First-principles data

| crystal | symmetry | case | lab value | theory | remark | result |
|---|---|---|---|---|---|---|
| wurtzite CdSe(10-10) slab | - | slab thickness = 3.7 Å | CdSe (wurtzite, P63mc): ionisation energy 6.62 eV (photothreshold) | rVV10 | - | ionization energy 5.51 eV |
| NbVTaN3 | P3, #143 | - | - | PET-OMat-S (machine-learned potential) | - | energy of formation -1.07 eV/atom |
| MoSi2-type Au2Al | I4/mmm | (110) surface, 11.7 Å film | - | EAM (force field) | - | surface energy 0.91 J/m2 |
| CoMnP | P-62m, #189 | - | CoMnP (Pnma): volume 11.63 Å³/atom (diffraction) | MACE-MPA-0 (machine-learned potential) | - | volume 11.2 Å³/atom |
| B2 PdLi | - | - | - | revPBE | - | density of states within about 0.2 eV of the Fermi level 0.316 states/eV per atom; mean Fermi velocity 7.891 10⁵ m/s |
| TiAs(11-20) slab | P6_3/mmc, #194 | slab thickness = 9.1 Å | - | DFT-PBE | - | work function 4.23 eV |
| Zn3BeS3Se | P3m1, #156 | neutral vacant zinc site (Va_Zn) (site 2 of 3), supercell size: 32 atoms, reference: pure elements | - | MACE-MPA-0 (machine-learned potential) | - | defect formation energy 3.21 eV |
| Ti2PbSrO6 | I-42m, #121 | - | - | SevenNet-0 (machine-learned potential) | - | energy of formation -2.75 eV/atom |
| Fe2MoB4 | Immm, #71 | - | volume 8.47 Å³/atom (diffraction) | DFT-PBEsol | - | volume 8.1 Å³/atom |
| Sc4AlN5 | R-3m | neutral Sc vacancy (site 2 of 2), 40-atom cell | - | DFT-PBE | - | largest spin moment on one atom 0.113 μB |
| ordered W0.5Mo0.5SSe | P-6m2, #187 | tungsten-site scandium (Sc_W), 1 in every 4 substituted | - | PBE+D3(BJ) | - | substitution energy -0.20 eV |
| ordered GaP0.25As0.75 | R3m, #160 | neutral vacant phosphorus site (Va_P), supercell size: 32 atoms, reference: pure elements | - | DFT-r2SCAN | doubtful: it includes the strain energy of another functional's geometry | defect formation energy 3.46 eV |
| zinc-blende ZnSe | F-43m | (110) surface, 10.0 Å film | surface energy 0.6 J/m² ((110) face, fracture energy, fracture experiments) | DFT-PBEsol | - | surface energy 0.42 J/m2 |
| O'3-NiNaO2 | - | - | - | DFT (LDA) | - | net moment 0.25 μB/atom |
| TiO2 | Pnma, #62 | titanium-site palladium (Pd_Ti), 1 in every 8 substituted | undoped TiO2 (phase not stated): band gap 3.2 eV (pure) | WC | - | calculated widest gap near the Fermi level 1.052 eV; calculated gap between filled and empty levels 0.714 eV |
| layered hexagonal AlN | - | - | AlN (P63mc): formation enthalpy -318 kJ/mol, or -1.65 eV/atom (298 K, Kubaschewski thermochemical tables) | PET-OMat-S (machine-learned potential) | - | energy of formation -1.35 eV/atom |
| Sn2Li7(110) slab | Cmmm, #65 | slab thickness = 11.9 Å | - | DFT-PBE | doubtful | density of states within about 0.2 eV of the Fermi level 0.349 states/eV per atom |
| 2H-WTe2 | P6_3/mmc, #194 | - | WTe2 (1T'): band gap 0.06 eV (monolayer, film, epitaxial, approximate, spin-orbit gap, STS and ARPES) | DFT (LDA) | - | calculated widest gap near the Fermi level 0.781 eV; calculated gap between filled and empty levels 0.781 eV |
| Al2GaAs3 | Imm2 | - | - | DFT-PBEsol | - | volume 23.0 Å³/atom |
| ordered In0.5Ga0.25Al0.25N | P3m1, #156 | - | - | HSE06@PBE | - | calculated band gap 1.37 eV |
| Al2CoRu | P4/mmm, #123 | - | - | DFT-PBEsol | - | lowest optical phonon at the zone centre (negative if imaginary) 183.1 cm⁻¹ |
| PdTeSe | P3m1 | (11-20) surface, 7.8 Å film | - | DFT-PBEsol | - | density of states within about 0.2 eV of the Fermi level 0.543 states/eV per atom |
| Mo2Ti2CN(100) slab | I-4m2, #119 | slab thickness = 6.3 Å | - | DFT-PBEsol | - | density of states within about 0.2 eV of the Fermi level 0.806 states/eV per atom |
| TaGe2 | P6222 | - | - | rev-vdW-DF2 | - | density of states within about 0.2 eV of the Fermi level 0.382 states/eV per atom |